## Ag₃Cs₃P₂ [R3̄m, No. 166]
HSE06 results
average volume per atom: 33 Å³ per atom

## BeNiMn₂ [P4mm, No. 99]
r2SCAN+rVV10 results
average volume per atom: 11 Å³ per atom

## CdCuKSe₂ [I4̄m2, No. 119]
r²SCAN results
average volume per atom: 25 Å³ per atom

## Rh₆PrB₂C [I4/mmm, No. 139]
r2SCAN+rVV10 results
average volume per atom: 13 Å³ per atom

## HgTe [P6₃/mmc, No. 194]
r2SCAN+D4 results
average volume per atom: 28 Å³ per atom
experiment: HgTe (F-43m): volume = 33.85 Å³/atom (diffraction)

## Sn₂MnLi₃O₇ [C2/c, No. 15]
r2SCAN+U results
average volume per atom: 11 Å³ per atom

## AgSi2AsS6 [C2/c]
r²SCAN results
average volume per atom: 21 Å³ per atom

## Ba₃PBr₃ [Pmmm, No. 47]
r²SCAN results
average volume per atom: 41 Å³ per atom

## Cr₂FeMnO₈ [Pmma, No. 51]
r2SCAN+U results
average volume per atom: 12 Å³ per atom

## RbCr2Cl5 [Cmmm]
r2SCAN+U+rVV10 results
average volume per atom: 25 Å³ per atom

## BaV2O5(OH) [P1]
r2SCAN+U results
average volume per atom: 14 Å³ per atom

## SbAs3Se6 [P1]
r2SCAN+D4 results
average volume per atom: 27 Å³ per atom

## RhTe [R3̄m, No. 166]
r2SCAN+rVV10 results
average volume per atom: 22 Å³ per atom
experiment: RhTe (P63/mmc): volume = 19.51 Å³/atom (diffraction)

## Li4GeO4 [Cmcm]
r2SCAN+rVV10 results
average volume per atom: 9 Å³ per atom
experiment: volume = 9.60 Å³/atom (diffraction)

## Li3ScCl6 [C2/m]
r²SCAN results
average volume per atom: 21 Å³ per atom

## G-phase Al₁₆Co₇Zr₆
r²SCAN results
average volume per atom: 15 Å³ per atom

## Ba2MgP2 [Ibam]
PBE results
average volume per atom: 30 Å³ per atom

## LiCs₂PO₄ [Cmc2₁, No. 36]
HSE06 results
average volume per atom: 18 Å³ per atom

## Pb₃Mg₅Ba [Cmcm, No. 63]
r²SCAN results
average volume per atom: 29 Å³ per atom

## Ta₂CSe₂ [P3̄m1, No. 164]
r2SCAN+rVV10 results
average volume per atom: 17 Å³ per atom

## CsLa2Cl5 [I4/mcm]
r²SCAN results
average volume per atom: 31 Å³ per atom

## Be(OH)2 [P212121]
r2SCAN+rVV10 results
average volume per atom: 7 Å³ per atom
experiment: volume = 7.36 Å³/atom (5 K, diffraction)

## CdAgHf₂ [P4/nmm, No. 129]
r²SCAN results
average volume per atom: 20 Å³ per atom

## CoLuGe [Pnma, No. 62]
r²SCAN results
average volume per atom: 17 Å³ per atom

## NbTaN₂ [Pmm2, No. 25], no spin
r²SCAN results
average volume per atom: 11 Å³ per atom

## Mg₃Cs₄F₁₀ [I4/mmm, No. 139]
r²SCAN results
average volume per atom: 16 Å³ per atom
experiment: Mg3Cs4F10 (Cmce): volume = 17.97 Å³/atom (293 K, diffraction)

## VS [P6₃/mmc, No. 194]
r2SCAN+rVV10 results
average volume per atom: 15 Å³ per atom
experiment: volume = 14.21 Å³/atom (diffraction)

## CsSbP2S6 [P21]
PBE results
average volume per atom: 30 Å³ per atom

## AgS [Cmce, No. 64]
HSEsol results
average volume per atom: 21 Å³ per atom

## La2CeTe2Br5 [I4/mmm]
r2SCAN+U results
average volume per atom: 32 Å³ per atom

## ZnNi₂Sm [Pmma, No. 51]
PBE results
average volume per atom: 17 Å³ per atom

## Al₂BeTe₄ [I4̄, No. 82]
r2SCAN+rVV10 results
average volume per atom: 29 Å³ per atom